Compound & Symmetry & System & Functional & Remark & Result & lab value \\
\hline
Pb5Sn3SSe7 & Pm & neutral Se-on-Pb antisite (site 2 of 5), 32-atom cell & HISS+SOC & doubtful: the k-points may have missed a band edge, or a crossing of bands & calculated widest gap near the Fermi level 0.309 eV; calculated gap between filled and empty levels 0.309 eV & - \\
trigonal Al$_{3}$Ga$_{3}$P$_{4}$As$_{2}$ & P3m1, trigonal & - & DD-RSH-CAM & - & calculated widest gap near the Fermi level 2.163 eV; calculated gap between filled and empty levels 2.163 eV & - \\
tetragonal BiAgOSe & P4/nmm, tetragonal & neutral interstitial Ag (Ag$_{\mathrm{i}}$), 32-atom cell & vdW-DF3-opt2 & - & calculated widest gap near the Fermi level 0.609 eV; calculated gap between filled and empty levels 0.000 eV & undoped BiAgOSe (P4/nmm): band gap 0.96 eV (powder, optical characterization) \\
YNbO4 & P2/c & neutral Nb interstitial, 24-atom cell & r2SCAN+rVV10 & - & calculated widest gap near the Fermi level 2.201 eV; calculated gap between filled and empty levels 0.390 eV & undoped YNbO4 (C2/c): optical gap 4.1 eV (absorbance spectrum) \\
monoclinic AuAgSr$_{2}$O$_{4}$ & C2/m, monoclinic & - & HSE06 hybrid DFT & - & calculated widest gap near the Fermi level 2.581 eV; calculated gap between filled and empty levels 2.581 eV & - \\
In3Al2P2As3 & Imm2 & - & DD-RSH-CAM & - & calculated widest gap near the Fermi level 1.481 eV; calculated gap between filled and empty levels 1.481 eV & - \\
trigonal GaInPSb & P3m1, trigonal & - & HSEsol+SOC & - & calculated widest gap near the Fermi level 0.403 eV; calculated gap between filled and empty levels 0.403 eV & - \\
Ge3Si11 & Cm & Mg substituting for Si (site 4 of 11), 3.03% Mg & HSE06 hybrid DFT & - & calculated widest gap near the Fermi level 0.735 eV; calculated gap between filled and empty levels 0.000 eV & - \\
orthorhombic NbBr$_{2}$I$_{2}$ & Immm, orthorhombic & Te at the I position (TeI) (site 1 of 2), 1 in 16 & DFT-LDA & doubtful & calculated widest gap near the Fermi level 0.371 eV & - \\
Hf3ZrS4Se4 & P2/m & - & r2SCAN0 & - & calculated widest gap near the Fermi level 2.099 eV; calculated gap between filled and empty levels 2.099 eV & - \\
tetragonal GeSe$_{2}$ (germanium(IV) selenide) & I$\bar{4}$2d, tetragonal & - & HSE06 hybrid DFT & - & calculated widest gap near the Fermi level 2.650 eV; calculated gap between filled and empty levels 2.650 eV & GeSe2 (amorphous): optical gap 2.1 eV (298 K) \\
ZrI$_{2}$ (zirconium(II) iodide) & - & neutral I-site vacancy (VI) (site 1 of 2) in a sheet, 36-atom cell & HSE06 hybrid DFT & - & calculated widest gap near the Fermi level 0.671 eV; calculated gap between filled and empty levels 0.671 eV; net spin moment of the cell 1 μB; largest spin moment on one atom 0.477 μB & - \\